Computed values

We ran HISS on InGa$_7$Te$_2$Se$_6$ (P1) and found that its theoretical maximum gap around the Fermi energy is 1.319 eV and its theoretical HOMO-LUMO gap is 1.319 eV.
We ran HISS on caesium zirconate (Cmcm) and found that its theoretical maximum gap around the Fermi energy is 6.181 eV and its theoretical HOMO-LUMO gap is 6.181 eV.
We ran AM05 on InAl$_7$N$_8$ (Pm) and found that its theoretical maximum gap around the Fermi energy is 2.677 eV and its theoretical HOMO-LUMO gap is 2.677 eV.
We ran r2SCAN on Te substituting for Cu (site 1 of 2) in Cu3PS4 (Pmn21) (1 in 12) and found that its theoretical maximum gap around the Fermi energy is 0.461 eV and its theoretical HOMO-LUMO gap is 0.461 eV.
When GaAlSSe$_2$ (Cc) is calculated with PBE0-1/3, the theoretical maximum gap around the Fermi energy is 4.519 eV and the theoretical HOMO-LUMO gap is 4.519 eV.
We ran vdW-DF3-opt1 on Au$_{Zn}$ in hexagonal zinc telluride (P6$_3$mc) (1 out of 18) and found that its theoretical maximum gap around the Fermi energy is 0.871 eV and its theoretical HOMO-LUMO gap is 0.000 eV. As measured, ZnTe (P63mc) has a band gap of 2.3 eV (nanostructure, micro-photoluminescence of single nanowires at room temperature).
We ran HSE06 on Bi$_{Se}$ in Be$_3$ZnSe$_4$ (P$\bar{4}$3m) (1 out of 32) and found that its theoretical maximum gap around the Fermi energy is 1.482 eV, its theoretical HOMO-LUMO gap is 0.963 eV, its net spin magnetization integrated over the cell is 1 Bohr magnetons and its maximum local spin moment is 0.186 Bohr magnetons.
We ran DD-RSH-CAM on v$_{Rb}^{0}$ in CsRbHgTe (F$\bar{4}$3m) (32 atoms per supercell) and found that its theoretical maximum gap around the Fermi energy is 1.308 eV, its theoretical HOMO-LUMO gap is 0.771 eV, its net spin magnetization integrated over the cell is 1 Bohr magnetons and its maximum local spin moment is 0.184 Bohr magnetons.